Benchmark for LiNbO3-type LiOsO3 (R3c)

Lattice constant a: calculated: GGA-PBEsol 5.045 Å | experiment: 5.046 Å (10 K, neutron powder diffraction)
Lattice constant c: calculated: GGA-PBEsol 13.25 Å | experiment: 13.239 Å (10 K, neutron powder diffraction)